First-principles data

cubic Mg7Au [No. 225], neutral Au_Mg defect (next to 2 Au and 10 Mg), Au-rich limit, 64-atom supercell by HSE06 (remark: doubtful: it includes the strain energy of another functional's geometry) => ΔEf -1.27 eV
TaNbAs2 [Imm2], neutral Nb vacancy, under -2.4% of biaxial strain in the (001) plane ({001} on the underlying tetragonal axes), 36-atom cell by PBEsol (remark: doubtful) => total spin moment per cell 0.189 Bohr magnetons, maximum site-projected spin moment 0.012 Bohr magnetons
hexagonal ZrCuAl [No. 187], neutral B_i defect, 36-atom supercell, elemental reference states by SOGGA (remark: doubtful: it includes the strain energy of another functional's geometry) => ΔEf 0.00 eV
In2Ga3PAs4 [Imm2], (100) surface, 8.2 Å film by PBEsol => electron affinity χ 4.04 eV
orthorhombic Sc7Co2S2(010) surface [No. 44], 20.3 Å thick by PET-OMat-S (machine-learned potential) => γ_surf 1.67 J/m^2
cubic RhAsS(001) surface [No. 198], 5.8 Å thick by HSE06 => electron affinity χ 4.44 eV
monoclinic TaPd7 [No. 12], neutral V_Pd defect (next to 10 Pd and 2 Ta), Pd-rich limit, 32-atom supercell by r2SCAN+SOC (remark: doubtful: it includes the strain energy of another functional's geometry) => ΔEf 1.91 eV
rhombohedral CaCuZnAl [No. 160] by HSE06 => density of electronic states g(E) within roughly 0.4 eV on either side of the Fermi level 0.337 states/eV per atom
SrPd2GaSi [P4/nmm], Sb substituting for Si, 1 in 8 by r2SCAN+rVV10+SOC (remark: doubtful: it includes the strain energy of another functional's geometry) => substitution energy -0.19 eV
trigonal ZrW2O8 (zirconium tungstate) [No. 164] by LDA => calculated energy band gap 3.28 eV; vs lab value: ZrW2O8 (P213): band gap 4.0 eV
monoclinic V4W5 [No. 12] by PBEsol => density of electronic states g(E) within roughly 0.2 eV on either side of the Fermi level 0.666 states/eV per atom, shear modulus (VRH average) 96.24 GPa, VRH Young's modulus 257.7 GPa, isotropic Poisson ratio (VRH) 0.339, aggregate compressional wave velocity VP 5.240 km s⁻¹, transverse sound velocity vt of the polycrystalline aggregate 2.587 km s⁻¹
monoclinic Pb2Cd2Sn4TeS7 [No. 8] by PBEsol => average distance d_avg from Te to the 6 nearest atoms 3.040 Å, average distance d_avg from S to the 6 nearest atoms 2.907 Å
antifluorite dimagnesium germanide [No. 225], Cr_Mg defect, 1/32 substitution by LDA => calculated gap between the highest occupied and lowest unoccupied levels 0.000 eV
CsAcTe2 [R-3m] by PET-OMat-S (machine-learned potential) => formation energy -1.52 eV/atom
orthorhombic Ba2IrPdIn4(010) surface [No. 38], 9.0 Å thick by r2SCAN+D3(BJ)-ATM => density of electronic states g(E) within roughly 0.2 eV on either side of the Fermi level 0.494 states/eV per atom
monoclinic GdBiS3 [No. 8] by LC-ωPBE => maximum site-projected spin moment 6.819 Bohr magnetons
Pt2GeSi [Pmc21], neutral Pt vacancy (site 3 of 4), 32-atom cell by r2SCAN+SOC => density of electronic states g(E) within roughly 0.4 eV on either side of the Fermi level 0.259 states/eV per atom
Sr2RhAuN [P4/mmm], O substituting for N, 1 in 6 by r2SCAN => unit-cell parameter a 5.347 Å, lattice parameter c 3.818 Å, mean dopant–neighbour distance over the 2 closest atoms 2.035 Å, atomic volume change ΔΩ/Ω0 -0.261 %
tetragonal VW2(001) surface [No. 139], 18.5 Å thick by vdW-DF-cx (remark: doubtful: it includes the strain energy of another functional's geometry) => γ_surf 4.72 J/m^2
cubic AgCu4Bi [No. 216] by PBEsol (remark: doubtful) => density of electronic states g(E) within roughly 0.4 eV on either side of the Fermi level 0.241 states/eV per atom
monoclinic Rh4Co(001) surface [No. 12], 5.6 Å thick by r2SCAN => net magnetic moment μ 1.23 μB/atom
orthorhombic InB4Sb5 [No. 44] by r2SCAN => unit-cell parameter a 3.834 Å, b lattice parameter 19.64 Å, lattice parameter c 5.524 Å, ρ 6.123 g/cc, average distance from each atom to its closest neighbor 2.340 Å, min. internuclear distance 2.281 Å
monoclinic Y2ZrO5 [No. 15], N_O defect (site 3 of 3), 1/20 substitution by HSE06 => unit-cell parameter a 11.71 Å, b lattice parameter 5.546 Å, lattice parameter c 7.700 Å, mean dopant–neighbour distance over the 4 closest atoms 2.328 Å, atomic volume change ΔΩ/Ω0 0.787 %
rhombohedral Mg2Cd2Se3Te [No. 160] by r2SCAN => electron effective mass m* 0.16 mₑ